DFT results

CrGeAl2 (I4/mmm, No. 139) | BEEF-vdW | average volume per atom: 14.8 A^3/atom
VI3, free-standing 2D crystal | DFT (PBEsol) | electron affinity (EA): 5.14 eV
Mn3Si4 (I4/mmm), spins ferromagnetic | DFT (PBEsol) | formation energy: -0.50 eV atom⁻¹
CdCa2O3 (C2/m, No. 12) | hybrid DFT (HSE06) | crystal density: 4.901 g cm⁻³ | average nearest-neighbor distance: 2.379 Å | a-axis length: 5.859 Å | unit cell dimension b: 10.15 Å | c lattice constant: 5.820 Å | lattice angle β of the conventional cell: 109.6 °
RbCl2 (I4/mmm, No. 139), -1.5% isotropic strain within the (110) plane | hybrid DFT (HSE06) | theoretical electronic band gap: 4.18 eV
Cu2ZnMgN (P4/mmm, No. 123) | DFT (r2SCAN) | R at 589 nm: 53.19 % | optical constant n at 589 nm: 2.305 | imaginary refractive index (589 nm): 2.962 | optical constant n at 193 nm: 1.074 | imaginary refractive index (193 nm): 1.660
C7H4I2Se (P21/m, No. 11) | PBEsol+D3(BJ) (remark: doubtful) | me*: 1.96 m_e
quaternary Heusler CoFeCrGe | WC | magnetic moment: 0.75 μB per atom; vs experiment: saturation moment per atom 0.75 μB (polycrystal, 5 K, M(H) in a PPMS)